Crystal  Space group  System  experiment  Functional  Result
WTe2  -  isolated sheet  -  HISS+SOC  computed widest gap near the Fermi level 1.111 eV; computed gap between filled and empty levels 1.111 eV
juangodoyite Na2CuC2O6  P21/c  Mn substituting for Na, 1 in 8  -  HSE06 hybrid DFT  computed widest gap near the Fermi level 2.147 eV; computed gap between filled and empty levels 0.087 eV; net spin moment of the cell 8 μB; largest spin moment on one atom 4.443 μB
Cs2Sn2O3  R-3m  neutral Sn vacancy, 28-atom cell  -  HSE06 hybrid DFT  computed widest gap near the Fermi level 2.162 eV; computed gap between filled and empty levels 0.000 eV
perovskite BaSnO3  -  Si incorporated on the Sn sublattice, 25% Si  undoped BaSnO3 (perovskite, Pm-3m): band gap = 3.0 eV (approximate)  r2SCAN meta-GGA  computed widest gap near the Fermi level 1.282 eV; computed gap between filled and empty levels 1.282 eV
Ba3MoO6  No. 148  Nb incorporated on the Mo sublattice (site 2 of 2), 1 in 4  -  DD-r2SCANH  computed widest gap near the Fermi level 3.376 eV; computed gap between filled and empty levels 1.301 eV; net spin moment of the cell 1 μB; largest spin moment on one atom 0.174 μB
hexagonal LiO  No. 194  Ca incorporated on the Li sublattice (site 1 of 2), 1 in 36  undoped LiO (P63/mmc): optical gap = 3.0 eV (powder, 295 K, UV/Vis diffuse reflectance)  HSE06 hybrid DFT  computed widest gap near the Fermi level 3.906 eV; computed gap between filled and empty levels 0.000 eV
SbI3Cl8  No. 2  Se incorporated on the I sublattice (next to 2 I), 11.1% Se  -  r2SCAN+D3(BJ)  computed widest gap near the Fermi level 0.451 eV; computed gap between filled and empty levels 0.451 eV
NaMnO4  P21/c  Fe substituting for Mn, 1 in 4  -  DD-RSH-CAM  computed widest gap near the Fermi level 4.759 eV; computed gap between filled and empty levels 4.759 eV; net spin moment of the cell 1 μB; largest spin moment on one atom 3.251 μB